We ran PBE+D3(BJ) on a 2D form of GaInSSe [P3m1] (1-layer slab) and found that its formation energy is -0.48 eV/atom. When a (100)-oriented orthorhombic PtSi surface [Pnma] (film thickness 16.8 Å) is calculated with DFT-PBEsol, the work function is 5.08 eV. Measurements on PtSi (Pnma) find a work function of 5.4 eV (300 K). When CGe3Si4 [P-43m] is calculated with PET-OMAD-S (machine-learned potential), the volume is 17.9 Å³/atom. When the S_N defect (site 2 of 7) in Al2N7Sc2Y3 [R3m] (1 out of 21) is calculated with DFT-PBE (remark: doubtful), the net spin moment of the cell is 0.333 μB and the largest spin moment on one atom is 0.025 μB. We ran PET-MAD-S 1.6 (machine-learned potential) on NaS4ScY2 [C2/m] and found that its formation energy is -2.17 eV/atom. We ran TPSS on the Hf_Ti (q = 0) defect in a sheet of HfS4Ti (36-atom supercell) and found that its electron affinity is 5.61 eV. We ran DFT-PBE on the V_N (q = 0) defect in rock-salt NTi [Fm-3m] (32-atom supercell) and found that its mean outward shift of the defect site's first shell of neighbours is 0.091 Å and its largest shift of a host atom is 0.091 Å. We ran DFT-PBEsol on a (110) slab of ClK (~8 Å thick, outermost K replaced by Na) and found that its calculated smallest direct gap is 3.413 eV. We ran DFT-r2SCAN on the In_Pb defect in O6Pb2TiZr [P4mm] (1 out of 6) (remark: doubtful) and found that its largest spin moment on one atom is 0.166 μB. When wurtzite TeZn is calculated with DFT-PBEsol, the volume is 28.0 Å³/atom. Measurements on it find a volume of 27.59 Å³/atom (diffraction). When the Hf_Zr defect in C2Zr3 [R-3c] (16.7% Hf-doped) is calculated with DFT-PBEsol, the density of states within about 0.4 eV of the Fermi level is 0.586 states/eV per atom. We ran DFT-PBEsol on a (100)-oriented MnP-type NiSi surface [Pnma] (film thickness 10.3 Å) (remark: doubtful: it includes the strain energy of another functional's geometry) and found that its surface energy is 2.59 J/m2. When CsMn2P2 [I4/mmm] is calculated with DFT-PBEsol, the lattice constant a is 3.750 Å and the lattice constant c is 14.47 Å. Experiment gives it a = 4.095, c = 14.204 Å (298 K, X-ray powder diffraction). We ran DFT-PBE on a (11-20)-oriented Ge3Si2Sn surface [P3m1] (slab thickness 4.0 Å, H-passivated) (remark: doubtful: it includes the strain energy of another functional's geometry) and found that its surface energy relative to the bulk and H2 molecules is 0.226 J/m². We ran DFT-PBE on a (010)-oriented SiTi surface [Cmmm] (film thickness 8.4 Å) and found that its mean distance to the nearest neighbour is 2.634 Å, its distance between the film's outermost nuclei is 6.283 Å and its shortest distance between two atoms is 2.633 Å. When Ge4SiSn3 [P-43m] is calculated with revPBE (remark: doubtful: it includes the strain energy of another functional's geometry), the formation energy is 0.08 eV/atom. When MoSSe [P63mc] is calculated with HSE06@PBE, the calculated smallest direct gap is 2.214 eV. We ran LAK on a (100)-oriented ferroelectric NNaO2 surface (film thickness 5.3 Å) and found that its calculated band gap is 2.72 eV. In the lab, bulk NNaO2 (Imm2) shows an optical gap of 3.14 eV (293.15 K, optical absorption edge). When Cu substituting for Ni (site 1 of 2) in Ni3RuPt2 [C2/m] (16.7% Cu) is calculated with PW91, the density of states within about 0.4 eV of the Fermi level is 1.471 states/eV per atom, the net spin moment of the cell is 0.000 μB and the largest spin moment on one atom is 0.000 μB. When a 2D form of HSi4 (F substituted for the outermost H atoms) is calculated with DFT-PBEsol, the mean distance to the nearest neighbour is 2.057 Å, the height between the outermost atoms is 13.38 Å and the distance from a replaced site to the nearest atom of the rest of the film is 1.620 Å. We ran DFT-PBE on the Te_Se (q = 0) defect (next to 1 Hf and 2 Pt) in a sheet of HfPtSe2Te2 (36-atom supercell, elemental reference states) (remark: doubtful: it includes the strain energy of another functional's geometry) and found that its formation energy is 0.29 eV. When a (11-20)-oriented trigonal BaSi2 surface (film thickness 10.1 Å) is calculated with DFT-PBEsol, the calculated band gap is 0.00 eV. Experimentally, bulk BaSi2 (orthorhombic, BaSi2 type, Pnma) has a band gap of 1.3 eV (300 K, indirect; one of two listed values). We ran DFT-PBE on BaHf2O6Sr [Fm-3m] and found that its shear modulus (Hill average) is 101.1 GPa, its Young's modulus (Hill average) is 250.8 GPa, its highest zone-centre vibration of the computed cell is 816.1 cm⁻¹, its Poisson's ratio (Hill average) is 0.241, its longitudinal speed of sound in a polycrystal is 6.170 km/s and its transverse speed of sound in a polycrystal is 3.604 km/s. When the Pb_Al defect (site 2 of 2) in Al2GaInO6 [R3] (1 out of 8) is calculated with DFT-PBEsol (remark: doubtful: it includes the strain energy of another functional's geometry), the substitution energy is 6.68 eV. We ran DFT-PBE on Al [Fm-3m] and found that its density of states within about 0.4 eV of the Fermi level is 0.412 states/eV per atom. When a (010) slab of IIn (~12 Å thick, outermost In replaced by Tl) is calculated with DFT-r2SCAN, the ionization energy is 4.16 eV. When AsGaIn3PSb2 [Pmm2] is calculated with PBE0 (remark: doubtful: it includes the strain energy of another functional's geometry), the energy of mixing from In3GaPAs3 and In3GaPSb3 in the Pmm2 structure is 26.29 meV/atom. We ran MACE-MPA-0 (machine-learned potential) on AlGaIn2Sb4 [P3m1] and found that its formation energy is -0.13 eV/atom. When a (110)-oriented N2OSi2 surface [Cmc21] (film thickness 18.8 Å) is calculated with PBE+D4, the electron affinity is 2.94 eV. When a (001) slab of GeNi (~9 Å thick, outermost Ge replaced by Si) is calculated with rev-vdW-DF2, the work function is 4.61 eV. When a (10-10) slab of NZr (~8 Å thick, outermost Zr replaced by Hf) is calculated with DFT-PBE, the mean distance to the nearest neighbour is 2.234 Å, the height between the outermost atoms is 6.859 Å and the distance from a replaced site to the nearest atom of the rest of the film is 2.189 Å. We ran DFT-PBE on Hf2O10STe [Pmc21] and found that its density is 4.530 g/cm³, its mean distance to the nearest neighbour is 1.730 Å, its lattice constant a is 5.735 Å, its lattice constant b is 7.186 Å, its lattice constant c is 12.04 Å and its mean distance from S to its 4 nearest neighbours is 1.495 Å.